Calculated properties

crystal; symmetry; system; experiment; method; remark; result
LaYO3; P-6m2; -; -; r²SCAN; -; "lattice constant a 6.158 Å; lattice constant c 3.149 Å; density 4.428 g/cm³; mean distance to the nearest neighbour 2.338 Å; mean distance from Y to its 6 nearest neighbours 2.313 Å"
Zn2Pt; P-3m1; in the unit cell of PtAu2; -; PBEsol+SOC; without LO-TO splitting; top optical phonon 131 cm⁻¹
BaHgAsH; P4/nmm; -1% biaxial strain in the (001) plane; -; GGA-PBEsol; -; volume 21.6 Å³ per atom
Mg3Zn2O5; I4/mmm; -; -; HSE06+BSE; -; refractive index at 589 nm with excitons 1.924
Al2InNP2; I-4m2; strained +1.5% in shear between [100] and [001]; -; PET-OMAD-S (machine-learned potential); -; "energy relative to the unstrained cell 0.105 meV/atom; shear stress 0.431 GPa"
MoV5; P-3m1; +2.4% biaxial strain in (0001), no Poisson relaxation; -; HSE; -; "density of states within about 0.2 eV of the Fermi level 0.977 states/eV per atom; energy relative to the unstrained cell 21.14 meV/atom; mean in-plane stress, positive in tension 9.997 GPa"
Sr4N2BrI; R-3m; -; -; r2SCAN+SOC; -; energy of formation -1.46 eV per atom
Hf3SSe2Te3; P3m1; -; -; rVV10; without LO-TO splitting; top optical phonon 267 cm⁻¹
Nb4W; C2/m; -; -; HSE; -; energy of formation -0.01 eV per atom
LuScSe2; P4/mmm; -; -; PET-OMat-S (machine-learned potential); -; lowest optical phonon at the zone centre (negative if imaginary) -30.87 cm⁻¹
AcK2SbS4; P2/m; -; -; GGA-PBEsol; -; volume 27.9 Å³ per atom
SnSc2O2; I4/mmm; -; -; r²SCAN; -; density of states within about 0.4 eV of the Fermi level 0.138 states/eV per atom
zirconium monotelluride; P4/nmm; +1.2% equibiaxial strain in (001); -; HISS; -; computed band gap 0.00 eV
beta-zirconium molybdate; -; uniaxial strain ∥ [100]: -1%; -; GGA-PBEsol; -; "energy relative to the unstrained cell 0.360 meV/atom; uniaxial stress, positive in tension -0.831 GPa"
ordered Cs0.5Li0.5I; P4/nmm; -; -; PET-MAD-S 1.6 (machine-learned potential); -; "shear modulus (Hill average) 5.58 GPa; Young's modulus (Hill average) 14.40 GPa; elastic constant C11 19.79 GPa; elastic constant C12 15.88 GPa; elastic constant C13 2.28 GPa; elastic constant C33 24.03 GPa"
Al2GaIn3N6; P3m1; +1.2% equibiaxial strain in (0001); -; r²SCAN; -; "energy relative to the unstrained cell 3.705 meV/atom; mean in-plane stress, positive in tension 3.706 GPa"
Mg4Sr; I4/m; -; -; AM05; doubtful: it includes the strain energy of another functional's geometry; energy of formation 0.01 eV per atom
GaNiPt2; P4/mmm; -; -; MACE-MPA-0 (machine-learned potential); -; volume 14.0 Å³ per atom
ordered InAs0.25P0.75; Cm; -; -; r2SCAN+D4; -; mean electron mass 0.07 electron masses
Cu2SnS3; Cc; -; -; HSE; -; computed smallest direct gap 0.542 eV
cubic boron phosphide; -; strained +4.5% in shear between [110] and [001]; unstrained BP (F-43m): band gap 2.0 eV (300 K); HSE; -; computed band gap 1.63 eV
Al3CoTa2; R-3m; uniaxial strain ∥ [11-20]: +0.5%; -; EAM (force field); doubtful: it relaxed to a cell whose proportions differ from the given one's by over 8%; "energy relative to the unstrained cell 0.119 meV/atom; uniaxial stress, positive in tension 0.482 GPa"
Ti2Ge; I4/mmm; -; -; LDA (VWN); -; computed band gap 0.00 eV
NbTaGa2Ba2O10; P-1; -; -; DD-r2SCANH+SOC; -; computed smallest direct gap 5.761 eV
MoZr4HfN6; P3m1; -; -; PET-MAD-S 1.6 (machine-learned potential); -; bulk modulus 229 GPa
Ti3ReCo2; P4/mmm; -; -; HISS; -; computed band gap 0.00 eV
VTiHfN3; P3m1; -; -; HSE; without LO-TO splitting; top optical phonon 587 cm⁻¹
Al2BP3; Imm2; -; -; GGA-PBEsol; -; "lattice constant a 3.584 Å; lattice constant b 10.94 Å; lattice constant c 5.248 Å; density 2.546 g/cm³; mean distance to the nearest neighbour 2.113 Å; shortest distance from Al to its first shell of neighbours 2.331 Å"
ordered PbSe0.8Te0.2; R-3m; at a pressure of 6 GPa; -; r²SCAN; -; computed smallest direct gap 0.423 eV
Ga2AlAsO7; Cm; -; -; GGA-PBEsol; -; energy of formation -1.95 eV per atom
YCuMnGe2; I-4m2; +1.5% uniaxial strain along [110]; -; MACE-MPA-0 (machine-learned potential); -; "energy relative to the unstrained cell 1.520 meV/atom; uniaxial stress, positive in tension 1.843 GPa"
InCdBa2; Fm-3m; -; -; r²SCAN; -; lowest optical phonon at the zone centre (negative if imaginary) 48.94 cm⁻¹